Compound; Symmetry; System; experiment; Method; Result
HfZr3Ni2; P4mm; -; -; r²SCAN; "density 8.607 g/cm³; mean distance to the nearest neighbour 2.773 Å; lattice constant a 3.212 Å; lattice constant c 10.65 Å; mean distance from the Ni site to its 12 nearest neighbours 2.925 Å"
CaAgCuSi2; I-4m2; -; -; AM05; "elastic constant C33 180.1 GPa; elastic constant C44 57.65 GPa; Poisson's ratio (Hill average) 0.273; longitudinal speed of sound in a polycrystal 5.622 km/s; transverse speed of sound in a polycrystal 3.143 km/s; elastic Debye temperature 403.9 K"
GaAl3N3Sb; P3m1; -; -; HISS+SOC; calculated band gap 0.0 eV
In3BN4; P-43m; at 9 gigapascals; -; PBEsol; volume 12 Å³/atom
SrCa3S4; P4/mmm; -; -; HSE06; lowest optical phonon at the zone centre (negative if imaginary) 75.51 cm⁻¹
Mg2Zn2Se3S; C2; -; -; r²SCAN; "mean distance from Se to its 4 nearest neighbours 2.511 Å; mean distance from S to its 4 nearest neighbours 2.409 Å"
CsK2ScP2O8; P-3m1; -1.2% uniaxial deformation along [11-20]; unstrained CsK2ScP2O8 (P-3m1): a = 5.484, c = 7.916 Å (293 K, diffraction); r²SCAN; "lattice constant a 5.499 Å; lattice constant c 7.915 Å; density 3.599 g/cm³; mean distance to the nearest neighbour 1.862 Å; shortest distance from Sc to its first shell of neighbours 2.087 Å; longest distance from Sc to its first shell of neighbours 2.102 Å"
PdAl; R-3m; -; -; HSE12; density of states within about 0.4 eV of the Fermi level 0.243 states/eV per atom
Al2PAs; R-3m; +0.8% (0001) biaxial strain; -; r²SCAN; "lattice constant a 3.655 Å; lattice constant c 35.83 Å; density 3.842 g/cm³; mean distance to the nearest neighbour 2.562 Å; shortest distance from As to its first shell of neighbours 2.609 Å; longest distance from As to its first shell of neighbours 2.646 Å"
In3Al2P2Sb3; R3m; with the lattice vectors of In3Ga2P2Sb3; -; HSE06; calculated band gap 0.3 eV
Ga2Y3N5; R3m; -; -; r²SCAN; "lowest optical phonon at the zone centre (negative if imaginary) 28.88 cm⁻¹; mean electronic relative permittivity 6.701; long-wavelength refractive index (mean over directions) 2.589"
Sn2GeSi; Fmm2; -1% biaxial strain in the (100) plane; -; r2SCAN+D3(BJ); density of states within about 0.2 eV of the Fermi level 0.073 states/eV per atom